First-principles data

Zr substituting for Ga (site 1 of 2) in γ-GaSe (R3m) (1 in 14) was studied in DD-r²SCANH (remark: doubtful: the run may have ended in a false, metastable or unconverged electronic or spin state), where its calculated largest energy gap near the Fermi level equals 1.166 eV and its calculated E_LUMO − E_HOMO equals 0.000 eV. In experiments on undoped GaSe (R3m), the band gap is 2.0 eV.

A vanadium-for-S substitution in Ba1 O8 S2 Sr1 (#164) (1 in 6) was studied in HLE16, where its calculated largest energy gap near the Fermi level equals 3.406 eV and its calculated E_LUMO − E_HOMO equals 0.515 eV.

Within DFT-r2SCAN, a Sr-for-Rb substitution in vacancy-ordered double perovskite rubidium hexachloroplatinate(IV) (#225) (1 in 8) is found to have a calculated largest energy gap near the Fermi level of 1.973 eV and a calculated E_LUMO − E_HOMO of 0.000 eV.

Within HSEsol, the neutral vanadium vacancy in O5 Ta1 V1 (#129) (28-atom cell) (remark: doubtful) is found to have a calculated largest energy gap near the Fermi level of 1.265 eV.

Within DFT-r2SCAN, a Mn-for-Ti substitution in Ruddlesden-Popper distrontium titanate (#139) (1 in 5) is found to have a calculated largest energy gap near the Fermi level of 2.237 eV and a calculated E_LUMO − E_HOMO of 2.237 eV. In experiments on undoped Sr2TiO4 (I4/mmm), the band gap is 3.5 eV (powder, UV-Vis against BaSO4).

Sn2Si3 (I-4m2) was studied in DFT-HSE06, where its calculated largest energy gap near the Fermi level equals 0.579 eV and its calculated E_LUMO − E_HOMO equals 0.579 eV.

The neutral Hg vacancy (site 3 of 3) in Be1 Cd1 Hg6 Se8 (#111) (32-atom cell) was studied in DFT-HSE06, where its calculated largest energy gap near the Fermi level equals 0.590 eV and its calculated E_LUMO − E_HOMO equals 0.000 eV.

An In-for-Al substitution (site 2 of 2) in Al4 As7 Ga4 P1 (#146) (1 in 8) was studied in DFT-HSE06, where its calculated largest energy gap near the Fermi level equals 0.526 eV and its calculated E_LUMO − E_HOMO equals 0.526 eV.